Calculated properties

Experiment gives Ca3N2 (Ia-3) a formation enthalpy of -108.2 kcal/mol (298 K). Within r²SCAN, calcium nitride [P63/mmc, No. 194] is found to have a formation energy of -0.87 eV/atom.
Measurements on the (100) surface of Fe (Im-3m) find a work function of 4.67 eV (α, single crystal, (100) face, electropolished, cleaned by argon ion bombardment and annealing). a bcc iron(1 0 0) slab was studied in r²SCAN, where its work function equals 3.73 eV.
BaBi3 [C2/m] was studied in r2SCAN+rVV10, where its bulk modulus equals 31 GPa.
Within r²SCAN, KOsBeH7 [P63mc, No. 186] is found to have a density of 3.65 g/cm³, an energy above competing phases of 86 meV/atom and a cohesive energy of 3.01 eV/atom.
KMnP [P63/mmc, No. 194] was studied in r²SCAN, where its shear modulus equals 22 GPa and its Young's modulus equals 55 GPa.
CuMn3O4 [C2/m, No. 12] was studied in r2SCAN+U, where its calculated least direct gap equals 0.84 eV.
Within r²SCAN, Ti3N [P6222] is found to have an excess of the states just below the Fermi level over those just above of 33 % and a density of states on the side that has fewer of 0.36 per eV per atom.
As measured, YPO4 (I41/amd) has a volume of 11.90 Å³/atom (diffraction). Within r²SCAN, yttrium phosphate [P-62m, No. 189] is found to have a volume of 12.6 Å³/atom.
Within r2SCAN+rVV10, LaAl3Te6 [C2/c] is found to have a formation energy of -0.86 eV/atom.
Within HSE, silicon ditelluride [Ibam, No. 72] is found to have a calculated band gap of 0.42 eV.
Within r2SCAN+rVV10, La3ScAs4 [R3m, No. 160] is found to have a volume of 27.0 Å³/atom.
Within r2SCAN+U+rVV10, Ni2SnRuO6 [R3, No. 146] is found to have a density of 6.76 g/cm³ and an energy above competing phases of 88 meV/atom.
Mg3RuO5 [P-1, No. 2] was studied in r²SCAN, where its magnetic moment equals 0.00 μB/atom.
Within r2SCAN+U, Fe2O(AsO4) [Pnma, No. 62] is found to have a largest atomic moment of 3.82 μB, a magnetisation of 0.00 T and a lead of parallel spins over the best other order of -82 meV per magnetic atom.
Within r2SCAN+rVV10, GaSb3O6 [R3c] is found to have a calculated band gap of 3.63 eV.
RuNF2 [C2/c, No. 15] was studied in r2SCAN+rVV10, where its formation energy equals -1.31 eV/atom.
PbMn2F6 [Pmn21, No. 31] was studied in r2SCAN+U, where its bulk modulus equals 52 GPa.
CaReO3 [Pnma, No. 62] was studied in HSE, where its magnetic moment equals 0.00 μB/atom.
an ordered Rb0.25K0.5Li0.25Ge0.5Si0.5(1 2 0) slab [Pmmn, No. 59] was studied in r²SCAN (remark: may be polar), where its surface energy equals 0.38 J/m2.
Sr3Y2Si3 [C2/c] was studied in r²SCAN (remark: the magnetic order is undecided), where its magnetic moment equals 0.01 μB/atom.
BaBiVO5 [P1, No. 1] was studied in r2SCAN+rVV10, where its volume equals 16.0 Å³/atom.
ZnCr2Te4 [Fd-3m] was studied in r²SCAN, where its density equals 6.09 g/cm³, its energy above competing phases equals -4 meV/atom and its cohesive energy equals 3.00 eV/atom.
Within HSE, Ba2CeTaO5N [I4mm] is found to have a calculated band gap of 3.40 eV.
Within r²SCAN, Sr6(O2)7 [P21/m, No. 11] is found to have a volume of 13.9 Å³/atom.
Within r²SCAN, ordered ZnTe0.75Se0.25 [I-42m, No. 121] is found to have a bulk modulus of 53 GPa.
CuPt3CrS5 [P1] was studied in r2SCAN+rVV10, where its formation energy equals -0.56 eV/atom.
W5AuBi [R3m, No. 160] was studied in r²SCAN, where its magnetic moment equals 0.00 μB/atom.
Within r2SCAN+rVV10, AgCuSF6 [P1, No. 1] is found to have a volume of 13.3 Å³/atom.
Within r2SCAN+U, Cu2NiO3 [Pmmn, No. 59] is found to have a calculated band gap of 1.23 eV.
CuPdCl4 [P21/c, No. 14] was studied in r2SCAN+rVV10, where its density equals 4.07 g/cm³ and its cohesive energy equals 3.02 eV/atom.
Within r2SCAN+rVV10, LaCr2As2 [I4/mmm, No. 139] is found to have a calculated band gap of 0.00 eV.
Experiment gives V2O5 (Pmmn) a formation enthalpy of -373 kcal/mol (298 K). V2O5 [P21/m] was studied in r2SCAN+rVV10, where its formation energy equals -2.48 eV/atom.